{"compound": "LiNiO2", "space_group": "P21/c", "method": "r²SCAN+U", "formation energy per atom [eV/atom]": -1.5, "measured": "LiNiO2 (R-3m): formation enthalpy -593.2 kJ/mol, or -1.537 eV/atom (powder, 298 K, high-temperature oxide melt drop solution calorimetry)"}
{"compound": "ZnCo2S4", "space_group": "C2/m", "method": "r2SCAN", "formation energy per atom [eV/atom]": -0.5}
{"compound": "NaDySe2", "space_group": "R-3m, #166", "method": "r²SCAN+rVV10", "formation energy per atom [eV/atom]": -2.0}
{"compound": "LiSiP", "space_group": "Imm2, #44", "method": "HSEsol", "formation energy per atom [eV/atom]": -0.4}